Simulation summary

Within DFT (r2SCAN), Ba16InAl31O64 (P1) is found to have a density of 4.13 g/cm³, an energy above competing phases of 8 meV/atom and a cohesive energy of 6.21 eV/atom.
Within r2SCAN+U, triclinic GeVO(PO4) (P-1) is found to have a calculated least direct gap of 1.55 eV.
Ti2Ge (I4/mmm) was studied in r2SCAN+rVV10, where its shear modulus equals 67 GPa and its Young's modulus equals 172 GPa.
The (20-21) surface of hexagonal ordered Hf0.25Ti0.75 (P63/mmc) was studied in DFT (PBEsol), where its surface energy equals 2.05 J/m².
Ag16In15TaTe24Se8 (P1) was studied in r2SCAN+rVV10, where its bulk modulus equals 46 GPa.
Within DFT (r2SCAN), fcc Co is found to have a largest atomic moment of 1.95 μB, a magnetisation of 1.98 T, a size of the spin polarisation at Fermi level of 59 % and a lead of parallel spins over the best other order of 265 meV per magnetic atom. Measurements on it find a saturation magnetisation of 1.759 T (γ). Measurements on Co (cubic close-packed (fcc), nanocrystalline, Fm-3m) find an ordered moment of 1.8 μB (film, 21.6 nm, for Co, 300 K, SQUID magnetometry).
The (001) surface of coesite (SiO2) (C2/c) was studied in DFT (r2SCAN) (remark: may be polar), where its surface energy equals 2.22 J/m². Experiment gives SiO2 (phase not stated) a mean surface energy of 0.307 J/m² (silica).
Within DFT (r2SCAN), tetragonal AgCuCdSiS4 (I-4) is found to have an energy of the cheapest swap of two unlike atoms of 0.17 eV.